DFT results

Q: What does r2SCAN meta-GGA give for KIrS2 (P-3m1)?
A: The volume per atom is 20.4 Å³/atom.

Q: What does SCAN give for LaYPtPd (F-43m)?
A: The volume per atom is 22.5 Å³/atom.

Q: What does r2SCAN+D3(BJ)-ATM give for TiSe2 (I41/amd)?
A: The volume per atom is 22.3 Å³/atom.
In the lab, TiSe2 (P-3m1) shows a volume of 21.60 Å³/atom (diffraction).

Q: What does LAK give for LaIrSiC (P4/nmm)?
A: The volume per atom is 17.7 Å³/atom.